Calculated properties

crystal & space group & case & functional & remark & result & expt. \\
\hline
Ce$_{3}$Mn$_{2}$N$_{6}$ & I4/mmm & - & r2SCAN & - & maximum local moment m$_{max}$ 2.44 μ_B; magnetization 0.00 T; abs((N_↑ − N_↓)/(N_↑ + N_↓)) at E$_{F}$ 0.0 %; energy gain of the FM state over the most stable alternative spin configuration -177 meV per magnetic atom & - \\
stannous bromide & Pnma & - & DD-r2SCANH with spin-orbit coupling & - & computed bandgap energy 3.61 eV & band gap = 3.4 eV (powder, 300 K, diffuse reflectance) \\
AgPdF$_{6}$ & P$\bar{1}$ & - & r2SCAN & - & modulus of rigidity (G) 15 GPa; modulus of elasticity in tension 40 GPa & - \\
cubic caesium germanium chloride & Pm$\bar{3}$m & - & r2SCAN+rVV10 & - & mean atomic volume 28.7 Å3/atom & - \\
YCoSn & P$\bar{6}$2m & - & PBE & - & mean atomic volume 19.8 Å3/atom & - \\
scandium(III) chloride & R$\bar{3}$ & - & r2SCAN+rVV10 & - & mean atomic volume 25.6 Å3/atom & volume = 26.11 Å³/atom (293 K, diffraction) \\
B$_{9}$O & C2/m & - & HSE06 & - & computed minimum direct band gap 2.78 eV & - \\
Na$_{2}$PtH$_{6}$ & Fm$\bar{3}$m & - & r2SCAN & - & energy cost of H$_{2}$ loss 0.79 eV per molecule; mass loss as H$_{2}$ in the first decomposition step 0.82 % & - \\
RbCrCl3 & Cmcm & - & HSE06 & - & mean atomic volume 27.9 Å3/atom & - \\
Nb$_{2}$CN & R3m & - & r2SCAN & - & modulus of rigidity (G) 170.2 GPa; modulus of elasticity in tension 431 GPa & - \\
KY(SO4)2 & R-3 & - & HSE06 & - & computed bandgap energy 7.64 eV & - \\
LiYCu$_{2}$O$_{4}$ & I4$_{1}$/a & - & r2SCAN & - & magnetic moment 0.00 μB per atom & - \\
TaWTe$_{4}$ & Pmn2$_{1}$ & - & r2SCAN+rVV10 & - & magnetic moment 0.00 μB per atom & - \\
CdCr$_{2}$O$_{5}$ & P$\bar{1}$ & - & PBE & - & mean atomic volume 11.9 Å3/atom & - \\
Sr3SbBr3 & I4132 & - & HSEsol & - & computed minimum direct band gap 2.25 eV; bandgap calculated with spin–orbit coupling (SOC) 2.09 eV; calculated density 3.95 g/cm^3; ΔE vs. competing phases 17 meV/atom & - \\
CsLi2Cl3 & Pbcn & - & r2SCAN+rVV10 & - & magnetic moment 0.00 μB per atom & - \\
K$_{2}$PdBr$_{5}$ & P4/mcc & - & r2SCAN+rVV10 & - & mean atomic volume 32.5 Å3/atom & - \\
LiTi$_{3}$O$_{5}$ & Cm & element: Li & r2SCAN & - & average binding energy of interstitial Li 1.25 eV atom⁻¹; average Li intercalation voltage 1.25 V; relative volume change on filling with lithium 1.8 %; energy above the convex hull of competing phases when fully loaded with lithium 21 meV/atom; maximum strain on full Li insertion 2.1 % & - \\
ThIr$_{3}$B$_{2}$ & P6/mmm & - & r2SCAN & - & mean atomic volume 13.9 Å3/atom & volume = 13.84 Å³/atom (diffraction) \\
NiRuTaTe$_{2}$ & Pnma & - & r2SCAN+rVV10 & - & mean atomic volume 20.2 Å3/atom & - \\
calcium fluoroberyllate & I4$_{1}$/a & - & r2SCAN & - & magnetic moment 0.00 μB per atom & - \\
MnSbO$_{2}$Cl & P2$_{1}$/c & - & r2SCAN & - & E$_{form}$ -1.59 eV atom⁻¹ & - \\
Sr$_{4}$Mn$_{3}$O$_{10}$ & Cmce & - & a study of an altermagnet's splitting in HSE06 (with r2SCAN+U's k-mesh correction) & from a coarse k-mesh & mean AM spin splitting at the HSE06 level 0.009 eV & - \\
UHS & P6$_{3}$/mmc & - & PBE & - & magnetic moment 0.00 μB per atom & - \\